{"compound": "CuNi3", "space_group": "Cmmm", "method": "WC", "magnetic moment [Bohr magnetons per atom]": 0.4}
{"compound": "NiAs-type CrSb", "space_group": "P63/mmc", "method": "PBE", "magnetic moment [Bohr magnetons per atom]": 1.3}
{"compound": "Mn3GaN (manganese gallium nitride)", "space_group": "Pm-3m", "method": "AM05", "magnetic moment [Bohr magnetons per atom]": 0.6}
{"compound": "Co8MoNb3", "space_group": "P-4m2", "method": "PBE", "magnetic moment [Bohr magnetons per atom]": 0.3}
{"compound": "CoFeB2", "space_group": "Pmn21", "method": "MS2", "magnetic moment [Bohr magnetons per atom]": 0.3}
{"compound": "NiPtCoFe", "space_group": "Pmmm", "system": "+2% (001) biaxial strain", "method": "PBEsol", "magnetic moment [Bohr magnetons per atom]": 1.4, "observed": "unstrained Fe0.25Co0.25Ni0.25Pt0.25 (alloy, Fm-3m): saturation moment per atom = 1.464 μB (magnetization isotherm at 50 K)"}
{"compound": "Fe3PdIr3", "space_group": "R3", "method": "PBE", "magnetic moment [Bohr magnetons per atom]": 1.2}
{"compound": "VScSr2O5", "space_group": "Ima2", "method": "r²SCAN", "magnetic moment [Bohr magnetons per atom]": 0.2}
{"compound": "Cu2NiCo2", "space_group": "P3m1", "system": "ε = +1.5% along [0001], all other strain components zero", "method": "PBEsol", "remark": "doubtful", "magnetic moment [Bohr magnetons per atom]": 0.8}
{"compound": "gaspéite (nickel carbonate)", "system": "[11-20]–[1-100] shear strain: +3%", "method": "PBEsol", "magnetic moment [Bohr magnetons per atom]": 0.0}
{"compound": "PtVTe4", "space_group": "P2/m", "system": "+3% biaxial strain parallel to (100), zero out-of-plane strain", "method": "PBE+D3(BJ)", "magnetic moment [Bohr magnetons per atom]": 0.3}
{"compound": "Rb2MnSe2", "space_group": "Ibam", "system": "+1.2% biaxial strain in the (100) plane", "method": "AM05", "magnetic moment [Bohr magnetons per atom]": 1.0}
{"compound": "MnAgK2F6", "space_group": "Fm-3m", "method": "LAK", "magnetic moment [Bohr magnetons per atom]": 0.4}
{"compound": "BaVS3 (barium vanadium sulfide)", "space_group": "P63/mmc", "method": "PBEsol", "magnetic moment [Bohr magnetons per atom]": 0.1}
{"compound": "ReMoW2Se8", "space_group": "P3m1", "method": "PBE+D3(BJ)", "magnetic moment [Bohr magnetons per atom]": 0.0}
{"compound": "Cu6PtCo", "space_group": "P-6m2", "method": "LAK", "magnetic moment [Bohr magnetons per atom]": 0.2}